Calculated properties

Calculations on 4H-ZnS (biaxially strained by -4.5% in the (0001) plane, cell otherwise fixed) with DFT-PBE yield a static k value of 8.3. As measured, unstrained ZnS (sphalerite, F-43m) has a static permittivity of 8.3 (mineral). Calculations on monoclinic Mg2CdZnO4 (Pm) ((001) in-plane biaxial strain of -1.6%) with AM05 yield a computed VBM–CBM gap of 1.28 eV. Calculations on trigonal CSi2 (P-3m1) with PET-OMAD-S (machine-learned potential) yield an elastic modulus C11 of 161.2 GPa, an elastic modulus C12 of 7.43 GPa, an elastic modulus C13 of 165.1 GPa, an elastic modulus C33 of 270.3 GPa and an elastic modulus C44 of 60.01 GPa. Calculations on zinc-blende Si0.5Ge0.5 (F-43m) with HSEsol yield a computed E_g (direct) of 2.214 eV. With DFT-PBEsol, we obtain for trigonal Ir3Co7 (P3m1) ((0001) in-plane biaxial strain of +1%) a strain component in the direction normal to (0001) of -0.635 %. With DFT-PBE, we obtain for monoclinic RuPtNi2Si4 (Pm) (-1.5% [100] uniaxial strain) a lattice parameter a of 5.439 Å, a cell parameter along the b axis of 3.252 Å, a c of 6.079 Å, a calculated density of 8.122 g/cm^3, an avg. NN distance r_NN of 2.355 Å and a min. Pt–1NN distance of 2.381 Å. Calculations on marcasite-type RuSb2 (Pnnm) (-2% biaxial strain in the (001) plane) with DFT-r2SCAN yield a d_max from Ru to its first coordination shell of 2.636 Å and a strain component in the direction normal to (001) of 1.232 %. With RPBE, we obtain for α-cristobalite SiO2 (P41212) a V/N of 14.2 Å³ per atom. In experiments on it, the volume is 14.27 Å³/atom (296 K, diffraction).